Compound & Symmetry & System & measured & Method & B$_0$ [GPa] \\
\hline
Cr2 O6 Re1 & P4$_2$/mnm, no. 136 & - & - & DFT-r2SCAN & 240 \\
C1 Fe2 Zn2 & P-3m1, no. 164 & - & - & DFT-r2SCAN & 155 \\
Cr3BC & Pnma & no spin & - & DFT-r2SCAN & 303 \\
CuCd4O5 & P21/c & - & - & r2SCAN+U & 141 \\
Ca1 In2 & Imma, no. 74 & - & - & DFT-r2SCAN & 43 \\
Li2 O6 Ru1 W1 & R3, no. 146 & - & - & r2SCAN+U & 157 \\
olivine-type BeAl$_2$O$_4$ & - & - & bulk modulus 240 GPa (single crystal, aggregate average of measured single-crystal elastic constants) & DFT-r2SCAN & 236 \\
H6 K2 Mn1 V1 & Fm-3m, no. 225 & - & - & DFT-r2SCAN & 48 \\
As1 Cd1 Na1 & Pnma, no. 62 & - & - & DFT-r2SCAN & 45 \\
Be2B6O11 & P1 & - & - & DFT-r2SCAN & 261 \\
Au1 Mg2 & Pnma, no. 62 & no spin & - & DFT-r2SCAN & 63 \\
Bi1 K1 O6 Tc2 & Pmn2$_1$, no. 31 & - & - & r2SCAN+rVV10 & 155 \\